First-principles data

We ran DFT-r2SCAN on cubic Mn3GeH (space group #221) and found that its mass per unit volume is 6.96 g/cc, its formation energy with respect to competing phases is -13 meV per atom, its cohesive energy per atom is 3.32 eV per atom and its N(E_F) is 0.36 per eV per atom. Experimentally, SrO (Fm-3m) has a volume of 17.18 Å³/atom (diffraction). We ran r2SCAN+rVV10 on rock-salt SrO (space group #225) and found that its cell volume per atom is 17.0 A^3/atom. We ran DFT-r2SCAN on Gd2BiAuO6 (space group P-1) and found that its magnetic moment per atom is 0.00 μB per atom. We ran DFT-r2SCAN on ScCrF5 (space group C2/c) and found that its cell volume per atom is 14.8 A^3/atom. We ran DFT-PBE on orthorhombic KMoF4 (space group #63) and found that its mass per unit volume is 3.31 g/cc, its formation energy with respect to competing phases is 71 meV per atom and its cohesive energy per atom is 4.44 eV per atom. We ran the learned potential PET-OMATPES, at its own relaxed structure and not DFT's on orthorhombic Na2CrS2 (space group #36) and found that its equilibrium volume predicted by a machine-learned interatomic potential is 20.65 A^3/atom, its MLIP formation energy (MLIP-relaxed structures) is -1.144 eV per atom and its machine-learned force field energy above the hull of competing phases at MLFF-optimised geometries is 70 meV per atom. We ran DFT-r2SCAN on Li3SrGa8 (space group P6/mmm) and found that its cell volume per atom is 18.7 A^3/atom. We ran r2SCAN+D4 on triclinic C4S6 (space group #2) and found that its magnetic moment per atom is 0.00 μB per atom. Experimentally, KLiSi2O5 (P21) has a volume of 12.99 Å³/atom (150 K, diffraction). When monoclinic KLiSi2O5 (space group #4) is calculated with DFT-r2SCAN, the cell volume per atom is 13.1 A^3/atom. When monoclinic LiMn3O6 (space group #8) is calculated with DFT-r2SCAN, the ΔH_f is -2.10 eV per atom. We ran DFT-r2SCAN on tetragonal CsIr2P2 (space group #139) and found that its ΔH_f is -0.77 eV per atom. When tetragonal AgMn2FeS4 (space group #121) is calculated with DFT-r2SCAN, the ΔH_f is -0.79 eV per atom.